DFT results

PBEsol predicts that silicon replacing phosphorus in niobium oxide phosphate in P4/nmm, no. 129 (1 in every 4 substituted) has a substitution energy of 1.00 eV.
revPBE+D3(BJ) predicts that Sn substituting for Bi (site 1 of 3) in BiTe in P-3m1 (1 in 18) (remark: doubtful: it includes the strain energy of another functional's geometry) has a substitution energy of -0.02 eV.
HSE06@PBE predicts that O2PbSn in P4mm, no. 99 has a computed band gap of 1.23 eV.
LDA predicts that Mo2Si6W in C222, no. 21 has a lattice constant a of 4.564 Å, a lattice constant b of 7.899 Å, a lattice constant c of 6.556 Å, a density of 7.647 g/cm³, a mean distance to the nearest neighbour of 2.544 Å and a shortest distance between two atoms of 2.535 Å.
LDA predicts that NbSi3C4 in P3m1 has a density of states within about 0.4 eV of the Fermi level of 0.256 states/eV per atom.
PBEsol predicts that Ti2GeSi3 in C2 has a density of states within about 0.4 eV of the Fermi level of 0.367 states/eV per atom.
PBEsol predicts that a (111)-oriented surface of L12 Au3Ni (t_film = 9.2 Å) (remark: doubtful) has a density of states within about 0.2 eV of the Fermi level of 0.771 states/eV per atom.
PBE+U gives F4FeMg in Cmmm, no. 65 a largest spin moment on one atom of 3.622 μB.
In experiments on AlAs (F-43m), the band gap is 2.16 eV. PBEsol gives wurtzite aluminum arsenide in P6_3mc, no. 186 a computed band gap of 1.65 eV.
HSE06@PBE predicts that a (010)-oriented surface of BaS2Sn in P2_1/c, no. 14 (t_film = 18.0 Å) has an electron affinity of 1.73 eV.
PBEsol predicts that a (100)-oriented surface of GaPb2Sn2 in P2/c, no. 13 (t_film = 6.1 Å) has a surface energy of 0.40 J/m2.
r2SCAN gives a (100)-oriented surface of Ni3Sn in Pmmn, no. 59 (t_film = 4.2 Å) a density of states within about 0.2 eV of the Fermi level of 1.417 states/eV per atom.
LDA (VWN) gives InSSbTe2 in R3m, no. 160 a computed band gap of 0.00 eV.
r2SCAN+rVV10 gives ordered W0.5Mo0.5Se2 in Pmma, no. 51 (remark: doubtful) a mean electron mass of 0.65 m_e.
HSE06@PBE predicts that C3In2N6 in R-3c, no. 167 has a computed band gap of 3.32 eV.
r2SCAN predicts that a (010)-oriented surface of ordered Sc0.5Al0.5N in Pmmn, no. 59 (t_film = 8.7 Å) has an ionization energy of 4.11 eV.
PBE gives a (010)-oriented surface of AlAs2Ga2P in Imm2, no. 44 (t_film = 4.0 Å) a surface energy of 0.51 J/m2.
LDA predicts that a (110)-oriented surface of aluminium tantalate in I4_1md, no. 109 (t_film = 6.9 Å) (remark: doubtful: it includes the strain energy of another functional's geometry) has a surface energy of 1.52 J/m2.
RPBE gives a neutral S-on-Pb antisite (next to 3 S and 3 Se) in Pb2SnS2Se in P3m1 (24-atom cell) a computed widest gap near the Fermi level of 0.356 eV and a computed gap between filled and empty levels of 0.356 eV.
PBE predicts that the (11-20) surface of Ga3P2As in P3m1 (7.8 Å film) has an electron affinity of 4.09 eV.
PBE gives a (11-20)-oriented surface of CHf3N3Zr in R3m, no. 160 (t_film = 6.5 Å) a density of states within about 0.2 eV of the Fermi level of 0.512 states/eV per atom.
PBE predicts that a (010)-oriented surface of ordered Sn0.5Ge0.5O2 in Cmmm, no. 65 (t_film = 13.1 Å) has an electron affinity of 6.42 eV.
PW91 predicts that a neutral gallium vacancy defect in ordered In0.75Ga0.25As in Amm2, no. 38 (32-atom host supercell) has a computed gap between filled and empty levels of 0.000 eV.
PBEsol predicts that a (11-20)-oriented surface of IrMo in P-6m2, no. 187 (t_film = 8.2 Å) (remark: doubtful: it includes the strain energy of another functional's geometry) has a surface energy of 3.44 J/m2.
PBE predicts that ordered GaP0.8As0.2 in Imm2, no. 44 has an energy of formation of -0.41 eV/atom.
HSE06 predicts that a sheet of InScSe3 in P3m1, no. 156 (2-layer-thick film) (remark: doubtful: the k-mesh, or the interpolation on it, may be too coarse) has a work function of 3.74 eV.
PBEsol gives the (110) surface of zinc-blende GaBi in F-43m (6.7 Å film) a density of states within about 0.2 eV of the Fermi level of 0.174 states/eV per atom.
MACE-MPA-0 (machine-learned potential) predicts that Al2As7Ga2In3 in R3m, no. 160 has an energy of formation of -0.31 eV/atom.
PBE+D3(BJ) gives a sheet of SbScSe2Te in R3m, no. 160 (3-layer-thick film) a mean distance to the nearest neighbour of 2.795 Å, a height between the outermost atoms of 25.96 Å and a mean spacing of the layers of 9.617 Å.
PBE predicts that Al2InGa3AsN5 in P3 (remark: doubtful: it includes the strain energy of another functional's geometry) has an energy of mixing from Al2InGa3As6 and Al2InGa3N6 in the P31m structure of 116.4 meV/atom.
PBEsol predicts that N2NbSY in P-6m2, no. 187 has a volume of 14.5 Å³/atom.
PBE gives the (11-20) surface of TiSiC2 in P63mc (4.9 Å film) an electron affinity of 4.24 eV.